Calculated properties

We ran GGA-PBEsol on brannerite-type zinc metavanadate (C2/m) (-3.6% uniaxial strain along [010]) and found that its computed band gap E_g is 2.35 eV. In the lab, unstrained ZnV2O6 (C2/m) shows a band gap of 2.09 eV (powder, diffuse reflectance). When LaYAl2O6 (I-42m) (-2.4% uniaxial strain along [100]) is calculated with GGA-PBEsol, the computed band gap E_g is 3.44 eV. When Sn2SrSi2 (P-3m1) (+0.75% uniaxial strain along [0001]) is calculated with GGA-PBE (remark: doubtful), the D(E) averaged from about 0.2 eV below to about 0.2 eV above E_F is 0.270 states/eV per atom. When BiP3Se2Te4 (Imm2) (at 2 GPa) is calculated with PET-OMAD-S (machine-learned potential), the cell volume per atom is 23.6 Å³ per atom. When NbWS2Se2 (P3m1) (-3% biaxial strain in the (0001) plane) is calculated with PBE+D3(BJ), the lattice parameter along the a axis is 3.188 Å, the c lattice constant is 12.48 Å, the ρ_calc is 7.541 g/cm^3, the avg. NN distance r_NN is 2.460 Å, the minimum distance from S to its nearest neighbors is 2.404 Å and the distance from sulfur to the furthest atom in its first coordination sphere is 2.427 Å. We ran GGA-PBEsol on Zn2GaAl3O8 (R-3m) and found that its lattice parameter along the a axis is 5.749 Å, its c lattice constant is 14.24 Å, its ρ_calc is 5.005 g/cm^3 and its avg. NN distance r_NN is 1.930 Å. When wurtzite InP (P63mc) is calculated with r²SCAN, the softest optical mode frequency at q = 0 (negative if unstable) is 54.35 cm^-1. When Ba2LaAg3O6 (P4/mmm) (+3% biaxial strain in the (110) plane) is calculated with SevenNet-0 (machine-learned potential), the elastic strain energy is 10.36 meV atom⁻¹ and the direction-averaged in-plane stress σ_ip (positive for tension) is 2.971 GPa. We ran LDA on AlBNAs (P-6m2) (on the lattice of AlBNP) and found that its bulk modulus is 106 GPa. When AuSmSi (P4/nmm) is calculated with GGA-PBE, the cell volume per atom is 22.3 Å³ per atom. We ran GGA-PBEsol on a free-standing 2D crystal of HfSSe (on the lattice of PtSSe) and found that its E_vac − E_VBM is 5.60 eV. We ran r²SCAN on W2VTiN2 (C222_1) (-3% biaxial strain in the (001) plane, other dimensions held) and found that its avg. NN distance r_NN is 2.037 Å, its minimum distance from W to its nearest neighbors is 2.055 Å and its distance from tungsten to the furthest atom in its first coordination sphere is 2.104 Å. When Fe4O3F5 (Cmcm) is calculated with HSE (remark: not the ground state), the maximum atom-resolved spin moment is 3.902 μB. When Zn2CdMgO4 (Amm2) (+1% uniaxial strain along [100]) is calculated with MACE-MPA-0 (machine-learned potential), the cell volume per atom is 14.1 Å³ per atom. When TaBiBa2O6 (Pmm2) is calculated with GGA-PBEsol (remark: doubtful), the hole conductivity effective mass (directional harmonic mean) is 1.056 m0. When Cu2NiCoTi4 (P4mm) (+3.6% biaxial strain in the (110) plane) is calculated with GGA-PBE, the lattice parameter along the a axis is 3.096 Å, the c lattice constant is 12.21 Å, the ρ_calc is 6.201 g/cm^3, the avg. NN distance r_NN is 2.531 Å, the minimum distance from Ni to its nearest neighbors is 2.500 Å and the distance from nickel to the furthest atom in its first coordination sphere is 3.143 Å. When ZrCrN2 (R-3m) is calculated with r²SCAN, the total magnetic moment per atom is 0.51 μ_B/atom. When Ta3WO8 (Pmmm) (-1.6% uniaxial strain along [100]) is calculated with PET-MAD-S 1.6 (machine-learned potential), the cell volume per atom is 11.4 Å³ per atom. When GaIn4P3Sb2 (R3m) (-1.5% biaxial strain in the (11-20) plane) is calculated with GGA-PBEsol, the computed band gap E_g is 0.00 eV. We ran GGA-PBE on TiPbO2Se (P4/mmm) and found that its cell volume per atom is 16.9 Å³ per atom. When Sc2Sb2S3Te3 (C2/m) is calculated with PBE+D3(BJ) (remark: without LO-TO splitting), the top zone-centre optical mode is 286 cm^-1. We ran GGA-PBEsol on TaWMo2As4 (P-6m2) and found that its formation energy from the elements is 0.46 eV per atom. We ran GGA-PBEsol on AgCsO (I4/mmm) (started as I4/mmm) and found that its lattice parameter along the a axis is 10.13 Å, its c lattice constant is 6.146 Å, its ρ_calc is 5.406 g/cm^3, its avg. NN distance r_NN is 2.338 Å and its smallest separation between any silver atom and another atom is 2.035 Å. Experiment gives it a = 10.243, c = 6.168 Å (diffraction). Experiment gives AgCsO (KAgO type, I-4) a density of 5.1 g/cm³ (directly measured density). We ran RPBE on MnAgRb2F6 (Fm-3m) and found that its D(E) averaged from about 0.2 eV below to about 0.2 eV above E_F is 0.218 states/eV per atom, its spin polarization near E_F is 100 % and its maximum atom-resolved spin moment is 3.715 μB.